Calculated properties

* Li2RbPSe3S [Cm]: HSE06 (remark: doubtful: it includes the strain energy of another functional's geometry) energy of mixing from Li2RbPS4 and Li2RbPSe4 in the I-42m structure 2.638 meV/atom
* ZrGeO4 [Pmn21], on the lattice of TiGeO4: r²SCAN mean distance to the nearest neighbour 1.887 Å, mean distance from the Zr site to its 6 nearest neighbours 2.016 Å
* trigonal ZrVN [P3m1, no. 156]: LDA volume 12.8 Å³ per atom
* monoclinic Re₃S₃Se₂Te [Cm, no. 8]: rVV10 bulk modulus 49 GPa
* Cd2Mn3SSe4 [R3m]: r²SCAN (remark: not the ground state) formation energy -0.86 eV per atom
* tetragonal AuLiCu₂ [P4/mmm, no. 123]: HISS volume 13.5 Å³ per atom
* Ta2V2WCr [P4mm]: PBEsol bulk modulus 228 GPa
* tetragonal InGaAsBi [P-4m2, no. 115]: PET-OMat-S (machine-learned potential) formation energy -0.07 eV per atom
* cubic MgTiCuZn [F-43m, no. 216]: r²SCAN electron-phonon coupling constant λ 0.301, electrons' mean free path at 300 K 6.581 nm
* orthorhombic Ba₂HfOS₃ [Immm, no. 71]: PBEsol transverse speed of sound in a polycrystal 2.594 km/s, elastic Debye temperature 301.1 K
* hexagonal CaAuSb [P6₃mc, no. 186], +2.4% axial strain along [1-100] at fixed cross-section: PBEsol (remark: without LO-TO splitting) highest zone-center phonon frequency 212 cm⁻¹
* tetragonal ZrRhAl₅ [P4/mmm, no. 123]: HISS lowest optical phonon at the zone centre (negative if imaginary) 155.3 cm⁻¹
* CrNiP [P-62m]: SevenNet-l3i5 (machine-learned potential) formation energy -0.56 eV per atom
* monoclinic ordered In₀.₅Ga₀.₅S₀.₅Se₀.₅ [Cm, no. 8], -2.25% biaxial strain in (001), no Poisson relaxation: MN15 calculated band gap 3.41 eV
* Cs4Na2Li2TeSe3 [Fmm2], at 1.5 GPa: HSE06 lattice constant a 9.689 Å, lattice constant b 9.754 Å, lattice constant c 15.87 Å, density 4.235 g/cm³, mean distance to the nearest neighbour 3.078 Å, shortest distance from Se to its first shell of neighbours 2.763 Å
* NiAs-type PtSn: r²SCAN volume 20.3 Å³ per atom [experimental value: volume 19.91 Å³/atom (diffraction)]
* tetragonal NaLiRaSnSe₄ [I-4, no. 82], [001] axis strained uniaxially by +1.2%: r2SCAN+D3(BJ)+SOC energy relative to the unstrained cell 0.408 meV/atom, uniaxial stress, positive in tension 0.375 GPa
* rhombohedral Al₇P₃As₂Sb₂ [R3m, no. 160]: r²SCAN mean electron effective mass 0.34 electron masses
* LiHfNO [Pmmn]: PBEsol (remark: without LO-TO splitting) highest zone-center phonon frequency 626 cm⁻¹
* CoSb2-type IrN₂, (010) in-plane biaxial strain of +1.2%: r²SCAN energy relative to the unstrained cell 7.379 meV/atom, mean in-plane stress, positive in tension 10.47 GPa
* tetragonal ordered LaW₂Si₀.₅Ge₁.₅C [I4mm, no. 107], [110] axis strained uniaxially by +1.6%: PET-MAD-S 1.6 (machine-learned potential) (remark: without LO-TO splitting) highest zone-center phonon frequency 737 cm⁻¹
* cubic Pd₃In [Pm-3m, no. 221], (111) in-plane biaxial strain of -0.75%: r²SCAN lowest optical phonon at the zone centre (negative if imaginary) 119.8 cm⁻¹
* cubic Sn₆SiO₈ [F-43m, no. 216]: r2SCAN+rVV10 (remark: doubtful) hole mass (harmonic mean over directions) 1.442 m_e
* hexagonal WCu₃ [P6₃/mmc, no. 194]: r²SCAN formation energy 0.45 eV per atom
* cubic TiFe₅ [F-43m, no. 216], at a pressure of 5 GPa: optB88-vdW net magnetic moment 1.54 μB per atom
* r-BN [R3m, no. 160], (0001) in-plane biaxial strain of +1%: r2SCAN+rVV10 (remark: without LO-TO splitting) highest zone-center phonon frequency 1309 cm⁻¹ [experimental value: unstrained BN (rhombohedral, ABC stacking, R3m): highest zone-centre phonon 1366 cm⁻¹ (powder, Raman spectroscopy)]
* orthorhombic NiGe [Pnma]: PBEsol (remark: without LO-TO splitting) highest zone-center phonon frequency 279 cm⁻¹
* tetragonal IrRh₃ [I4/mmm, no. 139]: PBEsol resistivity from phonons at 300 K (in the basal plane) 5.549 μΩ cm, resistivity from phonons at 300 K (along c) 6.185 μΩ cm, electron-phonon coupling constant λ 0.373, electrons' mean free path at 300 K 7.660 nm
* tetragonal MgAs₂ [I4₁22, no. 98]: revTPSS calculated band gap 0.92 eV
* tetragonal Y₂VAsO₈ [I-4m2, no. 119]: PET-OMat-S (machine-learned potential) transverse speed of sound in a polycrystal 3.412 km/s, elastic Debye temperature 476.0 K
* orthorhombic ordered Hf₀.₂₅Zr₀.₂₅Ti₀.₅TaGe [Amm2, no. 38]: PBEsol (remark: doubtful: the cell and its end members may not have kept one structure) energy of mixing from HfTiTa2Ge2 and ZrTiTa2Ge2 in the I4mm structure 0.206 meV/atom
* TiNb3Pd8 [Immm]: r²SCAN formation energy -0.47 eV per atom